[HSE06@PBE] ZrSnHf2Si4O16 (#71): calculated band gap = 4.0 eV
[WC] ScCu3In2O6 (#12), +0.8% (001) biaxial strain: calculated band gap = 1.1 eV
[HSE06@PBE] K5NaSe3 (#189), in the Rb5NaSe3 lattice: calculated band gap = 1.8 eV
[vdW-DF-C09] 4H-silicon carbide, +2.25% (0001) biaxial strain: calculated band gap = 2.0 eV [measured: unstrained SiC (4H, P63mc): band gap 3.26 eV (300 K)]
[DFT-PBEsol] ZrWAlC (#156), P3m1 configuration, 33% heteroatomic pairs: calculated band gap = 0.0 eV
[DFT-PBE] Au3Ag4In5 (#8): calculated band gap = 0.0 eV
[DFT-r2SCAN] SrCaZr2O6 (#44): calculated band gap = 4.3 eV
[DFT-PBE] Pb2SbPO6 (Fm-3m): calculated band gap = 1.9 eV
[revPBE] Hf3Nb2C5 (#139): calculated band gap = 0.0 eV
[DFT-r2SCAN] MgZn2O3 (#44), at 10 GPa: calculated band gap = 2.1 eV [measured: MgZn2O3 (alloy, P63mc): band gap 3.99 eV (film, optical transmission)]
[DFT-PBEsol] alpha-Ga2O3 (R-3c), +2% uniaxial strain along [0001]: calculated band gap = 2.6 eV [measured: unstrained Ga2O3 (α, corundum, R-3c): band gap 5.1 eV]
[PW91] VTaC2 (#166): calculated band gap = 0.0 eV
[GW (G0W0 from PBE)] cubic perovskite CsHgF3: calculated band gap = 2.2 eV
[DFT-PBE] Cs2Pb2Cl5Br (Cmmm), +1.5% shear strain between [010] and [100]: calculated band gap = 1.8 eV
[DFT-PBE] Sc4Ru2InAl (#47): calculated band gap = 0.0 eV
[DFT-r2SCAN] TlI-type silver(I) chloride: calculated band gap = 1.0 eV [measured: AgCl (phase not stated): band gap 3.2 eV (50 K)]
[GW (G0W0 from LDA)] stishovite (silicon dioxide): calculated band gap = 8.0 eV [measured: optical gap 8.75 eV (single crystal, 290 K, optical absorption threshold)]
[PW91] Sc2PCl3 (#123), under uniaxial strain of +3% in the [110] direction, other dimensions fixed: calculated band gap = 0.0 eV
[DFT-r2SCAN] AuAgHg2 (#225): calculated band gap = 0.0 eV
[DFT-PBEsol] Ac2ZnSn (#225), +0.5% (001) biaxial strain: calculated band gap = 0.0 eV
[r2SCAN+SOC] TiNi2AuZn2 (#99), -2.4% (100) biaxial strain: calculated band gap = 0.0 eV
[DFT-r2SCAN] InGa2AlSb4 (#160), -3% (0001) biaxial strain: calculated band gap = 0.4 eV
[rSCAN] MgZnO2 (#156), +3% (0001) biaxial strain: calculated band gap = 2.3 eV [measured: MgZnO2 (alloy, P63mc): band gap 4.5 eV (film)]
[DFT-PBEsol] WPd2NiSi2 (#156): calculated band gap = 0.0 eV